First-principles data

Calculations on TiLi3KS4 in P-43m with PBEsol yield a cell volume per atom of 24.8 Å³ per atom.
With SevenNet-l3i5 (machine-learned potential), we obtain for ordered Ba0.5Sr0.5La2ZnO5 in I422 a cell volume per atom of 15.4 Å³ per atom.
Calculations on AlB2N2P in I-4m2 (-3% [110] uniaxial strain) with PBEsol yield a cell volume per atom of 9.2 Å³ per atom.
Calculations on TiNb2V2N5 in P3m1 with r2SCAN yield a cell volume per atom of 9.7 Å³ per atom.
Experimentally, unstrained GaN (P63mc) has a volume of 11.52 Å³/atom (diffraction). Calculations on beta-gallium mononitride (+0.75% [111] uniaxial strain) with TM yield a cell volume per atom of 11.5 Å³ per atom.
With r2SCAN, we obtain for Al2In4P3Sb3 in P3m1 (-1.6% [11-20] uniaxial strain) a cell volume per atom of 28.2 Å³ per atom.
Calculations on In2ScN3 in Cmc21 with PBEsol yield a cell volume per atom of 15.0 Å³ per atom.
Experimentally, unstrained GeO2 (P42/mnm) has a volume of 9.22 Å³/atom (diffraction). With LDA, we obtain for rutile germanium(IV) oxide (+1% [110] uniaxial strain) a cell volume per atom of 9.2 Å³ per atom.
With r2SCAN, we obtain for scandium orthoniobate in C2/c a cell volume per atom of 11.0 Å³ per atom.
Calculations on InZrSc in Cmcm with HSE06 (remark: doubtful: a missing or small moment may come from starting with too little spin, or none) yield a cell volume per atom of 22.6 Å³ per atom.
Calculations on silicon ditelluride in P21/c with rVV10 yield a cell volume per atom of 33.8 Å³ per atom.
Calculations on Sn2CaTe3 in Immm with PET-OMAD-S (machine-learned potential) yield a cell volume per atom of 31.5 Å³ per atom.
Calculations on AuAlSnS4 in I-4 with PBEsol yield a cell volume per atom of 22.8 Å³ per atom.
With PBEsol, we obtain for ordered In0.25Ga0.75P0.75As0.25 in Amm2 (+1% [001] uniaxial strain) a cell volume per atom of 22.1 Å³ per atom.
Calculations on Bi3SbTe4I4 in P3m1 with r2SCAN+D3(BJ) yield a cell volume per atom of 38.0 Å³ per atom.
With PBEsol, we obtain for PdBaO3 in P63mc a cell volume per atom of 14.8 Å³ per atom.
With HSE12, we obtain for RuFrF6 in R-3 a cell volume per atom of 20.2 Å³ per atom.
With HSE06, we obtain for Sn2Ge3S2Se3 in R3m a cell volume per atom of 24.1 Å³ per atom.
With TM, we obtain for ordered Au2AgZn0.5Cd0.5 in I4/mmm a cell volume per atom of 16.9 Å³ per atom.
With PET-OMAD-S+D3(BJ) (machine-learned potential), we obtain for Ga3AlN4 in R3m a cell volume per atom of 11.0 Å³ per atom.
With r2SCAN+D4, we obtain for Cu2SiSe3 in Cmc21 a cell volume per atom of 20.4 Å³ per atom.
Calculations on ordered Sc0.25Ga0.25Al0.5N in P-42m (-1.5% [001] uniaxial strain) with AM05 yield a cell volume per atom of 11.6 Å³ per atom.
Calculations on Pb3S2Se in C2/c (-0.8% biaxial strain in the (001) plane) with r2SCAN+rVV10 yield a cell volume per atom of 26.9 Å³ per atom.
With PET-OMAD-S (machine-learned potential), we obtain for ZnGaAlS4 in I-4 a cell volume per atom of 20.4 Å³ per atom.
Calculations on Zn6SeS5 in P-62m with PBEsol yield a cell volume per atom of 16.4 Å³ per atom.
With r2SCAN, we obtain for Mo3Nb in Immm a cell volume per atom of 16.1 Å³ per atom.
As measured, unstrained TiO2 (I41/amd) has a volume of 12.01 Å³/atom (diffraction). With Buckingham (force field), we obtain for anatase titanium(IV) oxide (+1.5% [100] uniaxial strain) a cell volume per atom of 11.4 Å³ per atom.
Calculations on NbSn2Te6 in C2/m with rVV10 yield a cell volume per atom of 32.0 Å³ per atom.
With SCAN, we obtain for AlNiPtTi in F-43m a cell volume per atom of 13.6 Å³ per atom.
Calculations on ordered Sr0.75Ca0.25AuSb in Fmm2 with PBEsol yield a cell volume per atom of 27.2 Å³ per atom.
With r2SCAN+SOC, we obtain for Al5Cu3 in P2/m a cell volume per atom of 14.0 Å³ per atom.
With PET-OMat-S (machine-learned potential), we obtain for PbZnCu2Se4 in I-4 a cell volume per atom of 24.6 Å³ per atom.